Calculated properties

## GeSiO4 in I41md
DFT-PBE results
calculated VBM–CBM gap: 2.73 eV

## MnLa₂SiO₆ in #2
PW91 results
remark: not the ground state; doubtful: it includes the strain energy of another functional's geometry
ΔHf: -2.92 eV atom⁻¹

## NiFe in #166
rVV10 results
net magnetic moment μ: 1.58 Bohr magnetons per atom
experiment: Fe0.5Ni0.5 (alloy, Fm-3m): saturation moment per atom = 1.69 μB (experimental value quoted from Swartzendruber et al.)

## ordered Cd₀.₂Zn₀.₈S in #156, biaxially strained by -1% in the (0001) plane
DFT-PBEsol results
volume: 20.0 Å³/atom

## corundum (Al₂O₃), biaxially strained by -3.6% in the (0001) plane
DFT (LDA) results
hole effective mass mh* harmonically averaged over directions: 1.132 m₀
E(ε) − E(0): 43.75 meV atom⁻¹
mean in-plane stress σ∥ (positive = tensile): -24.05 GPa

## BP in P-6m2
PET-OMat-S (machine-learned potential) results
volume: 10.5 Å³/atom
experiment: BP (F-43m): volume = 11.77 Å³/atom (diffraction)

## 1T-SnSe₂ in #164
PBE+D3(BJ) results
volume: 25.6 Å³/atom
experiment: volume = 25.64 Å³/atom (diffraction)

## ordered Sn₀.₂₅Si₀.₆₂₅Ge₀.₁₂₅ in #156, uniaxial [112̄0] strain of -0.5%
MACE-MPA-0 (machine-learned potential) results
volume: 24.3 Å³/atom

## rock-salt BaS in #225
DFT-PBE results
remark: without LO-TO splitting
ω_max(Γ): 141 cm-1
experiment: highest zone-centre phonon = 150 cm⁻¹ (infrared reflection TO mode)

## MoW₂Si₆ in #12, uniaxial [001] strain of -1.2%
DFT-PBE results
volume: 13.5 Å³/atom

## PdFeB₂ in #38, lattice parameters set to FeNiB₂ values
DFT-PBEsol results
DOS within ~0.2 eV of EF: 0.420 states/eV per atom
⟨vF⟩: 3.423 10⁵ m/s
spin polarisation in the vicinity of the Fermi level: -6.92 %
maximum local spin moment: 0.986 μ_B

## Fe₆NbGe₆ in #191
DFT-PBE results
volume: 13.6 Å³/atom
experiment: volume = 13.40 Å³/atom (diffraction)

## Cu₃Co in #65
DFT-PBE results
net magnetic moment μ: 0.32 Bohr magnetons per atom

## InGaSSe, sheet
DFT (LDA) results
calculated VBM–CBM gap: 1.52 eV

## InScO₃ in #148
WC results
ΔHf: -2.62 eV atom⁻¹

## Al₄ZnCdO₈ in #216
DFT-PBEsol results
volumetric mass density: 4.883 g cm⁻³
mean nearest-neighbor separation: 1.940 angstrom
lattice constant a: 8.256 angstrom
mean distance between the aluminum site and the 6 closest atoms: 1.932 angstrom

## NiMo₃ in #221
DFT-PBE results
remark: without LO-TO splitting
ω_max(Γ): 256 cm-1

## ordered GeS₀.₅Se₀.₅, nanosheet
DFT-PBE results
hole effective mass mh* harmonically averaged over directions: 0.124 m₀

## Ti₂CaSrO₆ in #160
DFT-PBEsol results
volumetric mass density: 4.543 g cm⁻³
mean nearest-neighbor separation: 2.008 angstrom
lattice constant a: 5.471 angstrom
c-axis length: 13.51 angstrom
mean distance between the strontium site and the 12 closest atoms: 2.746 angstrom

## WTiO4 in Cmmm, -1% biaxial strain in the (010) plane
DFT (LDA) results
DOS within ~0.2 eV of EF: 0.592 states/eV per atom

## GeCO₄ in #125
DFT (LDA) results
ΔHf: -0.99 eV atom⁻¹

## ErLaPAs in #160, uniaxial [0001] strain of +0.5%
DFT-PBE results
net magnetic moment μ: 0.71 Bohr magnetons per atom

## AlBN2 in R3m, -0.5% uniaxial strain along [0001]
DFT-PBEsol results
remark: without LO-TO splitting
ω_max(Γ): 1031 cm-1

## rock-salt LaN in #225
MACE-MPA-0 (machine-learned potential) results
shear modulus (VRH average): 61.67 GPa
polycrystalline Young's modulus (Hill): 158.7 GPa
C11: 194.0 GPa
C12: 88.95 GPa
C44: 68.64 GPa
Poisson's ratio from the Hill-averaged bulk and shear moduli: 0.287